Calculated properties

With r2SCAN, we obtain for Sc₃CP (Cmcm) a volume of 16.6 Å³ per atom.
With r2SCAN, we obtain for Ca₂CdPSb (Cmc2₁) (+1% uniaxial strain parallel to [100]) a volume of 27.2 Å³ per atom.
With PET-MAD-S 1.6 (machine-learned potential), we obtain for Pt8Zr (I4/mmm) a volume of 15.8 Å³ per atom.
Calculations on SbPOCl₈ (Pnma) with rev-vdW-DF2 yield a volume of 26.5 Å³ per atom. Experiment gives it a volume of 26.86 Å³/atom (diffraction).
With optB88-vdW, we obtain for L12 TiPd3 (Pm-3m) a volume of 15.2 Å³ per atom. In the lab, it shows a volume of 13.94 Å³/atom (diffraction).
With r2SCAN, we obtain for LaLuV2O8 (I-4m2) (-1.6% biaxial strain in the (100) plane) a volume of 13.7 Å³ per atom.
Calculations on Pb3Sn2Se2Te3 (C2/m) with PBEsol yield a volume of 30.4 Å³ per atom.
Calculations on Ni4Au2CuAgPb8 (C2/m) with PBEsol yield a volume of 20.7 Å³ per atom.
Calculations on V₄C₂InSn (P6̄m2) with r2SCAN yield a volume of 13.3 Å³ per atom.
With PBEsol, we obtain for ordered Cs₂Rb₀.₅K₀.₅Bi (P6̄) a volume of 52.1 Å³ per atom.
Calculations on WMnFeGa (P4̄3m) with MACE-MPA-0 (machine-learned potential) yield a volume of 13.0 Å³ per atom.
Calculations on S (Cmcm) with rev-vdW-DF2 yield a volume of 23.6 Å³ per atom. In the lab, S (Fddd) shows a volume of 25.76 Å³/atom (298 K, diffraction).
With r2SCAN+SOC, we obtain for pyrochlore La₂Zr₂O₇ (external pressure of 6 GPa) a volume of 13.9 Å³ per atom. In the lab, La2Zr2O7 (Fd-3m) at ambient pressure shows a volume of 14.26 Å³/atom (diffraction).
With HSE06, we obtain for Mo₃Ru₃Ga₂ (R3m) a volume of 14.2 Å³ per atom.
With PBEsol, we obtain for Ta2GaSi (P63/mmc) a volume of 17.1 Å³ per atom.
With r2SCAN, we obtain for ordered ZnS₀.₅Se₀.₂₅Te₀.₂₅ (P3m1) (+1% uniaxial strain parallel to [0001]) a volume of 22.6 Å³ per atom.
With HSE06, we obtain for ScTi₂B₆ (P6/mmm) a volume of 8.9 Å³ per atom.
Calculations on Al7P6Sb (Cm) (at 1 GPa) with GFN1-xTB (tight binding) yield a volume of 21.5 Å³ per atom.
With HSE06, we obtain for Sc5Ge3 (P63/mcm) (+1.5% biaxial strain in the (0001) plane) a volume of 20.6 Å³ per atom.
Calculations on ZnCu₃S₄ (P4̄3m) with r2SCAN yield a volume of 17.8 Å³ per atom.
Calculations on Ga₄AlN₂As₃ (R3m) (-1% uniaxial strain parallel to [11̄00]) with SevenNet-l3i5 (machine-learned potential) yield a volume of 18.1 Å³ per atom.
With PET-OMAD-S (machine-learned potential), we obtain for In₂Al₄As₃P₃ (P3m1) a volume of 23.3 Å³ per atom.
With r2SCAN, we obtain for Na₃Sr₃Sb₂Bi (P6̄2m) a volume of 32.4 Å³ per atom.
Calculations on CBrN (P4/nmm) with HSE06+D3 yield a volume of 25.0 Å³ per atom.
Calculations on CaAg2C2O6 (P-3) with r2SCAN+rVV10 yield a volume of 13.0 Å³ per atom.
With PBEsol, we obtain for PbMg₂Cl₆ (P3̄1m) a volume of 24.6 Å³ per atom.
Calculations on LaAuGa₆ (P4/mmm) ((001) plane strained biaxially by +3%) with PET-OMAD-S (machine-learned potential) yield a volume of 20.0 Å³ per atom.
Calculations on CaLa2MnO6 (R-3) with PBEsol yield a volume of 12.8 Å³ per atom.
Calculations on ordered Ta₀.₅Nb₀.₅C (P6̄m2) with LDA yield a volume of 10.7 Å³ per atom.
With PET-MAD-S 1.6 (machine-learned potential), we obtain for Cd₃NbAu₄ (P4/mmm) a volume of 18.4 Å³ per atom.
With r2SCAN, we obtain for Tl₂SbBi (R3m) a volume of 39.3 Å³ per atom.
With LDA, we obtain for Ge₂Ga₂S₅ (P3̄m1) a volume of 18.2 Å³ per atom.